Simulation summary

Calculations on Ca2TaTiO6 in Fm-3m with GGA-PBEsol yield a ρ of 5.582 g/cm3, an average nearest-neighbor distance of 2.114 Å, a unit-cell edge length a of 7.840 Å and an average Ca-site bond length (12 nearest neighbors) of 2.772 Å.
Calculations on PtOS in P3m1, trigonal with r²SCAN yield a calculated lowest direct band-gap energy E_dir of 1.421 eV.
With HSE06@PBE, we obtain for ordered GaP0.5As0.5 in Cm, monoclinic a calculated lowest direct band-gap energy E_dir of 1.900 eV. Experiment gives GaP0.5As0.5 (alloy, F-43m) a smallest direct gap of 2.04 eV (polycrystal, 1e+17 carriers per cm³, 300 K, electroreflectance).
Calculations on Na2MgZnAs2 in P-4m2 (+2% biaxial strain in the (001) plane, other dimensions held) with DFT-LDA (remark: without LO-TO splitting) yield an ω_max(Γ) of 311 cm-1.
Calculations on SrSnO3 in P63/mmc with PBE+D3(BJ) yield an atomic volume of 15.5 A^3/atom. When SrSnO3 (Pnma) is measured, the volume is 13.07 Å³/atom (diffraction).
With DFT-LDA, we obtain for WMoS4 in Pm (+1% biaxial strain in the (001) plane) an atomic volume of 17.2 A^3/atom.
With r²SCAN, we obtain for WVCN in R3m, rhombohedral an atomic volume of 9.8 A^3/atom.
With GGA-PBEsol, we obtain for LuRbSe2 in R-3m, rhombohedral (uniaxial strain ε = -3% along [0001]) a ΔE vs. the undeformed cell of 4.509 meV/atom and an axial stress under uniaxial loading (tensile positive) of -1.992 GPa.